r2SCAN+rVV10 gives Ba1 Cl3 O3 Re1 in Cc, #9 a D_calc of 4.60 g cm⁻³, an E_compound − E_competing phases of 17 meV atom⁻¹ and a cohesive energy per atom of 4.89 eV per atom.
r²SCAN gives O3 Pu1 Tl1 in P4/mbm, #127 a formation energy of -2.34 eV per atom.
r²SCAN gives Na1 O2 in Pnnm, #58 a maximum atomic magnetic moment μ_max of 0.31 μ_B, a magnetisation μ_0M of 0.00 T and a min(E_non-FM) − E_FM of -9 meV per magnetic atom.
PBE gives Ga3 La1 in P6₃/mmc, #194 a volume per atom of 21.9 Å³ per atom.
r²SCAN predicts that Ga5 Rh1 U1 in P4/mmm, #123 has a reaction energy for loss of gallium as a solid of 0.44 eV per atom.
r²SCAN predicts that Co2 Nb1 Ta2 W1 in Fmm2, #42 has a rigidity modulus of 95 GPa and an E-modulus of 252 GPa.
r²SCAN predicts that tetragonal CrB in I41/amd has a bulk modulus B of 274 GPa. When CrB (Cmcm) is measured, the bulk modulus is 269 GPa (powder, X-ray diffraction under hydrostatic compression).
r²SCAN predicts that As1 Mn1 Pt1 in F-43m, #216 has a D_calc of 10.04 g cm⁻³, an E_compound − E_competing phases of 130 meV atom⁻¹, a cohesive energy per atom of 4.43 eV per atom and a D(E_F) of 0.29 per eV per atom.
PBE predicts that N1 O1 P1 in R3m, #160 has a volume per atom of 16.2 Å³ per atom.
r²SCAN gives NaMoO3 in Pnma a formation energy of -2.19 eV per atom.
PBE gives B4 Cr1 Mn3 in Pm, #6 a formation energy of -0.47 eV per atom.
r²SCAN predicts that Pd1 Zn1 Zr1 in Pnma, #62 has a volume per atom of 17.3 Å³ per atom.
r2SCAN+rVV10 gives Mg1 Na2 Se4 Sn1 in P2/m, #10 a total magnetic moment per atom of 0.00 μB/atom.
r²SCAN predicts that Ga8 Mn1 Sc2 in P4/mmm, #123 has a total magnetic moment per atom of 0.00 μB/atom.
r²SCAN predicts that Al2 Fe1 Ni3 Si2 in P2₁, #4 has a calculated energy band gap of 0.00 eV.
r2SCAN+rVV10 gives Cl5 Re3 Te2 in I-4, #82 a volume per atom of 26.0 Å³ per atom.